Simulation summary

[BEEF-vdW] cubic perovskite RbCaF3: V/N = 19.0 Å^3/atom [experiment: volume = 17.56 Å³/atom (diffraction)]
[PET-OMat (a learned potential that was trained on PBE), at its own relaxed structure and not DFT's] wurtzite GaN [P63mc]: V/N = 11.8 Å^3/atom [experiment: volume = 11.52 Å³/atom (diffraction)]
[vdW-DF2] α-MnAs [P63/mmc, no. 194]: V/N = 18.4 Å^3/atom [experiment: MnAs (Pnma): volume = 16.73 Å³/atom (diffraction)]
[RPBE] HoFeO3 perovskite: V/N = 11.7 Å^3/atom [experiment: volume = 11.22 Å³/atom (diffraction)]
[r²SCAN0] Yb2CdS4 thiospinel: V/N = 24.4 Å^3/atom [experiment: volume = 24.24 Å³/atom (diffraction)]
[revPBE+D3] CeSi [Pnma, no. 62]: V/N = 22.0 Å^3/atom [experiment: volume = 24.42 Å³/atom (diffraction)]
[vdW-DF3-opt2] Li2PbGeS4 [I-42m, no. 121]: V/N = 20.7 Å^3/atom
[OFR2] α-Cd3As2 [I41/acd, no. 142]: V/N = 25.2 Å^3/atom [experiment: volume = 25.36 Å³/atom (100 K, diffraction)]
[PBE+D3] zinc-blende InAs [F-43m]: V/N = 28.5 Å^3/atom [experiment: volume = 27.79 Å³/atom (diffraction)]
[RPBE] ferroelectric Sn2P2S6 (remark: it relaxed far from the starting structure): V/N = 36.4 Å^3/atom [experiment: volume = 22.86 Å³/atom (diffraction)]
[HSEsol] pseudo-hollandite TlCr5Se8: V/N = 20.9 Å^3/atom [experiment: volume = 20.76 Å³/atom (diffraction)]
[RPBE] CeRu2Si2 [I4/mmm, no. 139]: V/N = 17.4 Å^3/atom [experiment: volume = 17.15 Å³/atom (diffraction)]
[revPBE+D3] wurtzite ZnO: V/N = 12.1 Å^3/atom [experiment: volume = 11.90 Å³/atom (298 K, diffraction)]
[PBEsol] FeB-type ThSi: V/N = 23.6 Å^3/atom [experiment: volume = 24.08 Å³/atom (diffraction)]
[vdW-DF3-opt2] perovskite TbMnO3: V/N = 11.2 Å^3/atom [experiment: volume = 11.49 Å³/atom (diffraction)]
[HSE06+D3] cubic Laves phase ZrCo2: V/N = 14.4 Å^3/atom [experiment: volume = 13.89 Å³/atom (diffraction)]
[HSE06] MnPS3 [C2/m, no. 12]: V/N = 23.5 Å^3/atom
[MS2] xenotime YbPO4: V/N = 11.6 Å^3/atom [experiment: volume = 11.52 Å³/atom (diffraction)]
[MS2] half-Heusler LiCdP: V/N = 18.6 Å^3/atom
[PBE+D3] TiCoSn [F-43m, no. 216]: V/N = 17.0 Å^3/atom [experiment: volume = 18.08 Å³/atom (diffraction)]
[vdW-DF-cx] CeCoIn5 [P4/mmm, no. 123]: V/N = 22.2 Å^3/atom [experiment: volume = 22.80 Å³/atom (diffraction)]
[optB88-vdW] CrSi [P213, no. 198]: V/N = 12.2 Å^3/atom [experiment: volume = 12.33 Å³/atom (diffraction)]
[PBEsol] sodalite-type Ca4Al6WO16 [I-43m, no. 217]: V/N = 15.2 Å^3/atom [experiment: volume = 14.85 Å³/atom (diffraction)]
[r²SCAN+D4] body-centered tetragonal In: V/N = 25.9 Å^3/atom [experiment: volume = 26.02 Å³/atom (diffraction)]